DFT results

1. ZrSiN2O in Cc: HSE06@PBE calculated energy gap 4.85 eV
2. CuPt-ordered Ga2PAs in R3m, neutral Ga on the As site (Ga_{As}), 28-atom cell, from the pure elements: WC formation enthalpy 2.15 eV
3. orthorhombic Mo2S3Se in Pmn21, neutral S-site vacancy (V_{S}) (site 2 of 3), 24-atom cell, from the pure elements: LDA formation enthalpy 3.81 eV
4. Sc3In2N5 in C2/m: PBE lowest ω_opt(Γ) (< 0 if imaginary) 109.2 cm-1
5. SiO2 in Pna21: PBE E_f -2.80 eV per atom; vs measured: SiO2 (alpha quartz, P3121): formation enthalpy -910.94 kJ/mol, or -3.1471 eV/atom
6. NiAuSn8 in C222, (010) surface, 22.8 Å film: LDA calculated energy gap 0.00 eV
7. chalcopyrite ZnSnAs2, (110) face, 10.3 Å film: HSE06 valence band maximum below the vacuum level 5.24 eV
8. TaVTe8 in P422: TPSS (remark: doubtful: it includes the strain energy of another functional's geometry) E_f -0.23 eV per atom
9. B3 MgSe, (110) face, 12.6 Å film: rSCAN valence band maximum below the vacuum level 6.55 eV
10. GeSn2S3Se3 in Cm, sheet, 2 layers: r²SCAN+rVV10 energy of cleavage 0.29 J/m^2
11. monoclinic GaAlNP in Cm, (010) face, 8.7 Å film: HSE06@PBE calculated energy gap 1.66 eV
12. orthorhombic Co2NiCu2 in Immm: MACE-MPA-0 (machine-learned potential) atomic volume 11.3 Å³/atom
13. monoclinic PdNi4 in C2/m: EAM (force field) lowest ω_opt(Γ) (< 0 if imaginary) 121.2 cm-1
14. AgP2VSe6 in C2, sheet, 1 layer: PBE total magnetic moment per atom 0.20 Bohr magnetons per atom
15. wurtzite LiI, (10-10) face, 7.9 Å film: PBE+D3(BJ) surface energy σ 0.24 J/m^2
16. trigonal TiSiC2 in P3m1, (11-20) face, 8.1 Å film: LDA (remark: doubtful: it includes the strain energy of another functional's geometry) surface energy σ 2.33 J/m^2
17. cubic CoCu2 in Fm-3m, (110) face, 5.9 Å film: PBEsol density of states N(E) averaged over approximately EF ± 0.2 eV 1.545 states/eV per atom, degree of spin polarisation around EF -72.42 %, largest local magnetic moment (spin contribution) 1.794 Bohr magnetons
18. orthorhombic Ga2AlSbAs2 in Imm2: PBEsol unit-cell edge length a 4.131 Å, b lattice parameter 4.136 Å, lattice parameter c 17.47 Å, density 4.873 g/cm3, nearest-neighbor distance averaged over all atoms 2.505 Å, shortest nearest-neighbor distance 2.483 Å
19. antiferrodistortive SrTiO3, (100) face, 5.5 Å film: PBEsol valence band maximum below the vacuum level 5.56 eV; vs measured: SrTiO3 (cubic perovskite, Pm-3m): ionisation energy 7.5 eV ((001) face, photoelectron spectroscopy)
20. orthorhombic Ga3PAs2 in Imm2, (010) face, 6.0 Å film: r²SCAN electron affinity χ 4.76 eV
21. rhombohedral KPd2O3 in R-3m, Ba substituting for K (Ba_{K}), 1 in 8: r²SCAN+D3(BJ)-ATM net spin magnetic moment per cell 1 Bohr magnetons, largest local magnetic moment (spin contribution) 0.503 Bohr magnetons
22. trigonal Ga2AlPAs2 in P3m1, (11-20) face, 6.0 Å film: r²SCAN (remark: doubtful: it includes the strain energy of another functional's geometry) surface energy σ 0.86 J/m^2
23. cubic Cd4Se3S in P-43m: HSE06@PBE calculated energy gap 1.50 eV
24. monoclinic In2GaAlO6 in Cm: PBEsol electron effective mass 0.21 m_e